CoMnS3 (No. 11); r2SCAN (remark: doubtful); average volume per atom 16.3 Å³/atom
Ba3Zn2Sn2 (C2/m), neutral Sn interstitial, 28-atom cell, from the pure elements; mBEEF (remark: doubtful: it includes the strain energy of another functional's geometry); defect formation enthalpy ΔHf -0.23 eV
HfZrSSe3 (P2/m), neutral Se vacancy (site 3 of 3), 24-atom cell, from the pure elements; rVV10; defect formation enthalpy ΔHf 3.45 eV
Ca4Mg3(11-20) slab (No. 148), film 14.9 angstroms in thickness; PET-MAD-S 1.6 (machine-learned potential); E_surf 0.64 J m-2
NiAs-type NiS(10-10) slab, film 8.8 angstroms in thickness; PBEsol; average DOS within approximately ±0.2 eV of the Fermi level 0.720 states/eV per atom
NaTlSbCl6 (P312), neutral O interstitial, 27-atom cell, from the pure elements; LDA (remark: doubtful: it includes the strain energy of another functional's geometry); defect formation enthalpy ΔHf -0.22 eV
CdPd3O4 (No. 223), neutral interstitial cadmium (Cd_i), 32-site supercell; OFR2; average DOS within approximately ±0.4 eV of the Fermi level 0.249 states/eV per atom
FePd3Ag (No. 12); EAM (force field); Hill-averaged shear modulus GH 43.77 GPa; Young's modulus (Voigt–Reuss–Hill average) 120.4 GPa; frequency of the highest optical mode at Γ in the computed cell 240.5 cm⁻¹; VRH Poisson's ratio 0.375; longitudinal wave speed cL in a polycrystal 4.462 km s⁻¹; aggregate shear-wave velocity VS 1.994 km s⁻¹
CsNaMgO2 (No. 15); SCAN+rVV10 (remark: doubtful: it includes the strain energy of another functional's geometry); formation energy from the elements -2.03 eV/atom
ordered Mg0.5Hg4.5BeS3Te3 (No. 8); HSE06; average volume per atom 28.0 Å³/atom
RbCuCl3 (No. 139); PBEsol; average volume per atom 23.2 Å³/atom; vs experimental value: RbCuCl3 (Pbcn): volume = 25.63 Å³/atom (diffraction)
ScAuSi (P-6m2), (11-20) surface, 8.4 Å film; r2SCAN; average DOS within approximately ±0.2 eV of the Fermi level 0.500 states/eV per atom
ScNbO4 (Pnc2), Ta substituting for Nb, 1 in 8; B3LYP (remark: doubtful: the cell isn't fully relaxed); theoretical largest Eg near the Fermi energy 5.233 eV; theoretical HOMO-LUMO gap 5.233 eV; vs experimental value: ScNbO4 (P2/c): optical gap = 4.8 eV (from a fit with excitons, not a Tauc plot, at room temperature, by diffuse reflectance, on a powder)
Pb3S2Te(010) slab (No. 15), film 13.0 angstroms in thickness; BLYP (remark: doubtful: it includes the strain energy of another functional's geometry); E_surf 0.04 J m-2
W2SSeTe2 (P3m1), Sb substituting for Te (site 1 of 2), 25% Sb; ωB97X; theoretical HOMO-LUMO gap 0.000 eV
Sr3CaS4 (Cmmm), P substituting for S (next to 1 Ca and 5 Sr), 1 in 16; HSE06; unit-cell parameter a 8.484 Å; cell parameter along the b axis 11.94 Å; c-axis lattice parameter 4.198 Å; average nearest-neighbor distance at the 6-coordinate dopant site 3.029 Å; ΔV/V (per-atom volumes) 0.676 %
Ru7Co (No. 187), iron incorporated on the ruthenium sublattice (FeRu) (site 4 of 4), 14.3% Fe doping; PBEsol; average DOS within approximately ±0.4 eV of the Fermi level 1.041 states/eV per atom; spin polarization near the Fermi level -5.13 %; total spin moment per cell 2.83 μB; largest local spin magnetic moment μ_spin 1.894 μB
Ba2PdZn4Ge3 (No. 21), aluminum incorporated on the zinc sublattice (AlZn) (site 3 of 3), 1 out of 12; HSE06 (remark: doubtful: it includes the strain energy of another functional's geometry); substitution energy -0.27 eV
MgScCu2 (No. 225); PET-OMat-S (machine-learned potential); Hill-averaged shear modulus GH 33.12 GPa; Young's modulus (Voigt–Reuss–Hill average) 87.15 GPa; elastic tensor component C11 104.3 GPa; elastic tensor component C12 66.03 GPa; elastic tensor component C44 47.82 GPa; VRH Poisson's ratio 0.316
ordered Ba2PdTe0.25S0.75 (No. 12); PET-OMAD-S+D3(BJ) (machine-learned potential); aggregate shear-wave velocity VS 1.879 km s⁻¹; Debye temperature derived from elastic moduli 196.8 K
ordered In0.5Ga0.5P0.25Sb0.75(11-20) slab (No. 156), film 10.8 angstroms in thickness; HSE06; theoretical energy gap 1.36 eV
Hg8Zn4Se6TeS5 (No. 8); PET-MAD-S 1.6 (machine-learned potential); Hill-averaged shear modulus GH 16.87 GPa; Young's modulus (Voigt–Reuss–Hill average) 45.65 GPa; frequency of the highest optical mode at Γ in the computed cell 277.8 cm⁻¹; ΔH_mix relative to Hg4Zn2Se3Te3 (P3m1) and Hg4Zn2Se3S3 (P3m1) 5.056 meV/atom; VRH Poisson's ratio 0.353; longitudinal wave speed cL in a polycrystal 3.274 km s⁻¹
La2ZnN2 (I4/mmm), Al substituting for Zn, 1 in 5; r2SCAN; average DOS within approximately ±0.4 eV of the Fermi level 0.254 states/eV per atom
La3CrAlS7 (No. 173), chlorine incorporated on the sulfur sublattice (ClS) (site 1 of 3), 1 out of 14; HISS (remark: doubtful: the run may have ended in a false, metastable or unconverged electronic or spin state); theoretical HOMO-LUMO gap 0.000 eV
Ni2CuAl3 (No. 11), neutral nickel vacancy (VNi) (site 1 of 2), 24-site supercell; HISS; average DOS within approximately ±0.4 eV of the Fermi level 0.212 states/eV per atom
CaFe3O5 (No. 63); PBEsol (remark: doubtful); average volume per atom 9.9 Å³/atom; vs experimental value: volume = 10.62 Å³/atom (diffraction)
Gd3CuSnS7 (P63), neutral S vacancy (site 1 of 3), 24-atom cell, from the pure elements; MACE-MPA-0+D3(BJ) (machine-learned potential); defect formation enthalpy ΔHf 2.03 eV
Au3Cu (Pmmn), (100) surface, 11.6 Å film; PBEsol; E_surf 1.05 J m-2
SrAsH (No. 11), silicon incorporated on the arsenic sublattice (SiAs), 1 out of 16; PET-OMat-S (machine-learned potential); substitution energy 2.12 eV
BiSbAs2 (No. 160), magnesium incorporated on the antimony sublattice (MgSb), 1 out of 7; rVV10; substitution energy -0.48 eV
BaSr2RhO5(100) slab (No. 71), film 3.8 angstroms in thickness; HSEsol (remark: doubtful: this k-mesh is coarse for a metal); IP 3.62 eV
Hf2CoSi2 (No. 12); r2SCAN; min. internuclear distance 2.239 Å